Calculated properties

formula  symmetry  case  functional  calculated smallest direct gap [eV]  measured
BiSb3Te6  No. 6  sheet, 2 layers  PBE0@PBE  1.303  bulk BiSb3Te6 (alloy, R-3m): band gap 0.17 eV (FTIR absorption edge)
CdMgSe4Zn2(010) surface  No. 8  4.1 Å film  DFT (LDA)  2.386  -
tin arsenide  No. 160  sheet, 2 layers  DFT (LDA)  0.878  -
Zn5S3Se2  Imm2  (100) surface, 7.7 Å film  sX-LDA  3.115  -
barium nitride hydride(11-20) surface  No. 164  5.8 Å film  DFT-HSE06  1.242  -
K2SCl6  C2/m  (001) surface, 11.1 Å film  DFT-r2SCAN  2.444  -
HfO8SiSn2(010) surface  No. 71  9.8 Å film  DFT-r2SCAN  1.571  -
cotunnite (lead(II) chloride)  -  (110) surface, 3.6 Å film  HSEsol  4.410  bulk PbCl2 (orthorhombic, Pnma): band gap 4.86 eV (5 K, from n=1 and n=2 excitons, assumed hydrogenic, exciton series)
In5P4Sb(010) surface  No. 8  8.5 Å film  DFT-HSE06  1.800  -
CdTe3Zn2(100) surface  No. 36  13.1 Å film  DFT-r2SCAN  2.174  -
BGa2N3(100) surface  No. 44  7.4 Å film  DFT-HSE06  3.130  -
AsP  No. 10  sheet, 1 layer  HSE06+D3(BJ)  2.623  bulk AsP (alloy, Cmce): band gap 0.23 eV (FTIR absorption)
GeI2  P-3m1  sheet, 4 layers  HSE12s  2.671  -
Pb4SSe4Sn(010) surface  No. 12  8.5 Å film  DFT-r2SCAN  1.249  -
In2S4Te(100) surface  No. 87  14.5 Å film  DFT-PBEsol  1.486  -
N2NaTa(110) surface  No. 122  11.3 Å film  DFT-r2SCAN  1.477  -